DFT results

1. Al2PSb (Pmn21): PBEsol average volume per atom 24.4 Å³/atom
2. Be4SeTe3 (P-4m2), at 6 GPa: r2SCAN average volume per atom 19.6 Å³/atom
3. AgK2Rb3Sb2 (R-3m): r²SCAN+SOC average volume per atom 39.3 Å³/atom
4. MgO4Zn3 (P-4m2): PBEsol average volume per atom 11.8 Å³/atom
5. WO3 (Pnma): SOGGA11 (remark: doubtful) average volume per atom 14.0 Å³/atom; vs measured: WO3 (P21/c): volume 13.24 Å³/atom (diffraction)
6. InRh2Y3 (P4/mmm): PET-OMAD-S (machine-learned potential) average volume per atom 21.5 Å³/atom
7. AuCaCuGe2 (I-4m2): r2SCAN average volume per atom 18.9 Å³/atom
8. Ag9Pt (P4/mmm): HSE06 average volume per atom 17.4 Å³/atom
9. Mo2O3 (R-3c), +1% uniaxial strain along [11-20]: r²SCAN+SOC average volume per atom 10.5 Å³/atom
10. AlGaSc6Si4 (C2/m), +0.8% biaxial strain in the (001) plane: PET-OMAD-S (machine-learned potential) average volume per atom 18.5 Å³/atom
11. AlCuRu (Cmcm): MACE-MPA-0 (machine-learned potential) average volume per atom 13.3 Å³/atom
12. half-Heusler GaPtTa, +1% uniaxial strain along [110]: r2SCAN average volume per atom 18.3 Å³/atom
13. Be3PbS3Se (P3m1): PBEsol average volume per atom 18.5 Å³/atom
14. Ag2HfO6W (R-3): r2SCAN average volume per atom 12.2 Å³/atom
15. CaF2 (Pnma): PET-MAD-S 1.6 (machine-learned potential) average volume per atom 12.3 Å³/atom; vs measured: CaF2 (Fm-3m): volume 13.50 Å³/atom (100 K, diffraction)
16. CaGe2PtSi (I4mm), +2.4% biaxial strain in the (110) plane: PBEsol average volume per atom 19.2 Å³/atom
17. AsCu3Mg2 (R-3m): SevenNet-0 (machine-learned potential) average volume per atom 15.3 Å³/atom
18. CN3Ti3V (R3m): GFN1-xTB (tight binding) average volume per atom 8.7 Å³/atom
19. MoSe3 (Im-3): HSE06 average volume per atom 21.2 Å³/atom
20. Ga3In3SSe5 (Cm): r²SCAN+D3(BJ) average volume per atom 26.7 Å³/atom
21. AsLaRu2Si (I4mm): LDA average volume per atom 17.4 Å³/atom
22. KLiI2 (Cmcm): r2SCAN average volume per atom 37.8 Å³/atom
23. Mg3Hf2TiZr3Pd3 (Cmm2): r2SCAN average volume per atom 19.5 Å³/atom
24. Ti3Cr2 (R-3m): SevenNet-0 (machine-learned potential) (remark: doubtful: it relaxed to a cell whose proportions differ from the given one's by over 8%) average volume per atom 14.5 Å³/atom
25. BaBeCaSb2 (Cmc21), at 2 GPa: PET-MAD-S 1.6+D3(BJ) (machine-learned potential) average volume per atom 28.1 Å³/atom
26. C4GeSi3 (P-4m2), -3% uniaxial strain along [001]: PBEsol average volume per atom 10.6 Å³/atom
27. rock salt SnTe (Fm-3m), +3% uniaxial strain along [110]: LDA average volume per atom 30.9 Å³/atom; vs measured: unstrained SnTe (Fm-3m): volume 31.11 Å³/atom (diffraction)
28. LaGaTe2 (Pmc21): PBEsol average volume per atom 28.2 Å³/atom
29. Ca3Ga2Pt4Sr (C2): r²SCAN+SOC average volume per atom 21.7 Å³/atom
30. S2Se4SnTi2 (C2): rVV10 average volume per atom 23.4 Å³/atom
31. GeLa2Rh3 (R-3m), -4.5% biaxial strain in the (0001) plane: PBEsol average volume per atom 17.5 Å³/atom
32. Ag3ScY (Cmcm): PBEsol average volume per atom 20.1 Å³/atom